Calculated properties

formula & space group & system & functional & remark & cell volume per atom [Å³/atom] & measured \\
\hline
InAl3P2As2 & Cm & - & DFT (r2SCAN) & - & 22.9 & - \\
VTa4NbC6 & P-3m1, #164 & - & r2SCAN+D3(BJ)-ATM & - & 10.7 & - \\
ordered Hf0.5Ti0.5SiS4 & I-4m2, #119 & -2.25% [100] uniaxial strain & r2SCAN+D3(BJ)-ATM & - & 19.6 & - \\
W7Ru & C2/m, #12 & - & GFN1-xTB (tight binding) & - & 16.9 & - \\
tetragonal PbTiO3 & P4mm & - & MACE-MPA-0 (machine-learned potential) & doubtful: it relaxed to a cell whose proportions differ from the given one's by over 8% & 14.4 & volume = 12.62 Å³/atom (298 K, diffraction) \\
Ca2Pd4SiGeSb2 & Amm2 & - & DFT-PBEsol & - & 19.9 & - \\
2H-YCuO2 & - & biaxially strained by +1.6% in the (10-10) plane & DFT (r2SCAN) & - & 15.6 & - \\
Mo2Ru3Ni & P3m1 & - & HISS & - & 13.4 & - \\
Cs2CaCl2I2 & I4/mmm, #139 & +1.5% [100] uniaxial strain & r2SCAN+D3(BJ)-ATM+SOC & - & 40.6 & - \\
Hg3BiClI2 & Pm, #6 & - & B3PW91 & - & 41.1 & - \\
HfAg2 & P6/mmm, #191 & - & DFT-PBEsol & - & 17.8 & - \\
CrNi5 & P-62m, #189 & - & DFT-PBEsol & - & 10.4 & - \\
PdCu4Sn & F-43m, #216 & - & HSEsol & - & 13.4 & - \\
SrCa4CdS6 & C2/m, #12 & - & HISS+SOC & - & 23.3 & - \\
KNaLiVS4 & I-4 & - & WC & - & 23.6 & - \\
Y2AgAuS4 & Pm, #6 & - & DFT (r2SCAN) & - & 23.5 & - \\
Cd2Zn3S3Se2 & Imm2 & +3% biaxial strain in the (010) plane & DFT (r2SCAN) & - & 23.9 & - \\
NbV2Pd3 & P4/mmm, #123 & - & SCAN & - & 14.4 & - \\
TaRu5 & Cmmm, #65 & - & DFT (r2SCAN) & - & 14.3 & - \\
HfTiZn & P4/nmm, #129 & - & optB88-vdW & - & 18.0 & - \\
BaCaIrAgN & Imma & - & DFT-PBEsol & - & 21.6 & - \\
Nb11Ru & Immm & - & hybrid DFT (HSE06) & - & 17.4 & - \\
ZrVAs & Fmmm, #69 & - & hybrid DFT (HSE06) & - & 16.4 & - \\
LuZrN2 & R-3m, #166 & - & DFT-PBEsol & - & 12.3 & - \\